compound & space group & system & method & calculated minimum direct band gap [eV] & measured \\
\hline
zinc-blende BeSe & F-43m & - & PBEsol+SOC & 4.116 & smallest direct gap 5.5 eV (zincblende, direct gap at zone centre) \\
hexagonal WSi$_{2}$ & P6$_{2}$22 & (11-20)-plane biaxial strain: +2% & DFT-HSE06 & 1.040 & - \\
AlIn$_{3}$P$_{4}$ & P-43m & uniaxial strain ε = +2% along [110] & optB88-vdW & 1.068 & AlIn3P4 (alloy, P63mc): band gap 2.05 eV (nanostructure, 300 K, cathodoluminescence) \\
cubic KNbO$_{3}$ & - & at the lattice parameters of RbNbO$_{3}$ & DFT-HSE06 & 3.173 & - \\
Nb$_{2}$O$_{5}$ & Pbam & (001)-plane biaxial strain: +0.75% & DFT-HSE06 & 3.916 & unstrained Nb2O5 (orthorhombic, Pbam): band gap 3.5 eV \\
HfNBr & Pmmn & - & DFT (LDA) & 2.079 & - \\
Sc$_{2}$CdSnO$_{6}$ & P-6m2 & - & PBEsol0 & 0.589 & - \\
Li2GeWO6 & R-3 & +2.4% biaxial strain in the (10-10) plane & HSE06@PBE & 4.448 & - \\